At the PBE level, ordered Sn₁.₅Ge₁.₅N₄ in R3 shows a V/N of 13.5 A^3/atom. According to PET-OMat-S (machine-learned potential), lithium barium nitride (LiBa₃N) in P6₃/mmc has a V/N of 41.2 A^3/atom. According to PBE, the Co-Pt-Al compound CoPtAl₂ in P4/mmm has a V/N of 13.2 A^3/atom. According to PBEsol, sodium titanium sulfide (NaTiS₂) in R-3m has a V/N of 17.5 A^3/atom. In the lab, it shows a volume of 17.87 Å³/atom (diffraction). According to SevenNet-l3i5 (machine-learned potential), NbMoN in P3m1 has a V/N of 13.0 A^3/atom. At the PBE+U level, europium zinc tungsten oxide (EuZnW₂O₈) in P2/c shows a V/N of 14.2 A^3/atom. At the SevenNet-l3i5 (machine-learned potential) level, indium gallium aluminum phosphide (In₂Ga₃AlP₆) in P3m1 shows a V/N of 22.6 A^3/atom. According to PBEsol, ordered Sr₀.₅Ca₀.₅HfO₃ in P4/mmm has a V/N of 13.8 A^3/atom. At the CHGNet 0.3.0 (machine-learned potential) level, ordered In₀.₁₂₅Ga₀.₅Al₀.₃₇₅Sb in R3m shows a V/N of 30.7 A^3/atom. At the PBEsol level, ordered Sn₀.₅Si₀.₅O₂ in Cc (uniaxial [010] strain of +1.2%) shows a V/N of 16.8 A^3/atom. At the MACE-MPA-0 (machine-learned potential) level, hafnium zirconium vanadium nitride (Hf₂ZrVN₄) in Pmm2 shows a V/N of 11.3 A^3/atom. At the PET-MAD-S 1.6 (machine-learned potential) level, copper gallium selenide (CuGa₅Se₈) in P-42m (uniaxial [110] strain of -2.4%) shows a V/N of 23.6 A^3/atom.